Simulation summary

| compound | symmetry | method | remark | E_form [eV per atom] | measured |
|---|---|---|---|---|---|
| AgCaCl4 | I4/mcm | DFT (PBEsol) | - | -1.4 | - |
| Ga2InPAs2 | Imm2 | rSCAN | doubtful: it includes the strain energy of another functional's geometry | -0.4 | - |
| WAs | Cmcm | AM05 | doubtful: it includes the strain energy of another functional's geometry | 0.2 | - |
| SnAgRhTi | F-43m | DFT (PBEsol) | - | -0.4 | - |
| NiRu2W3 | P4/mmm | DFT (PBEsol) | - | 0.1 | - |
| monoclinic Ni3Se4 | - | hybrid DFT (HSE06) | - | -0.3 | - |
| KLuO2 | P63/mmc | hybrid DFT (HSE06) | - | -2.9 | - |
| Al8P5Bi3 | Amm2 | PET-OMat-S (machine-learned potential) | - | -0.3 | - |
| Hg2Cd3Se5 | R3m | DFT (PBEsol) | - | -0.4 | - |
| Hf3VS4Te4 | P3m1 | DFT (PBEsol) | doubtful: it includes the strain energy of another functional's geometry | -1.1 | - |
| GaCu2Hf2SiAs2 | P-4m2 | r2SCAN+SOC | - | -0.6 | - |
| Ti8V3CrIr4 | Pm-3m | DFT (r2SCAN) | - | -0.7 | - |
| Hg3Mg2Te5 | I-4m2 | WC | - | -0.4 | - |
| Pd2MgSrSi2 | P-3m1 | DFT (PBEsol) | - | -0.7 | - |
| ZnAs2 | P-3m1 | r2SCAN+D4 | doubtful: it includes the strain energy of another functional's geometry | 0.1 | ZnAs2 (P21/c): formation enthalpy = -73.61 kJ/mol, or -0.2543 eV/atom (emf of a molten-salt cell) |
| Cu2AgBa | R-3m | r2SCAN+SOC | - | 0.0 | - |